First-principles data

| Compound | Symmetry | Case | Method | Remark | Result | expt. |
|---|---|---|---|---|---|---|
| CdLaZnIn2 | I-4m2 | - | DFT-PBEsol | - | out-of-plane (c-axis) ρλ product 22.62 10⁻¹⁶ Ω m² | - |
| FeC2N2S2 | C2/m | -0.75% uniaxial deformation along [100] | DFT (LDA) | not the ground state | mean density of states in a window of roughly ±0.2 eV centred on EF 0.630 states/eV per atom; spin polarization P close to the Fermi level -72.35 %; largest atomic spin magnetic moment 3.329 μB | unstrained FeC2N2S2 (C2/m): ordered moment = 4.95 μB (for Fe, 10 K, neutron powder diffraction) |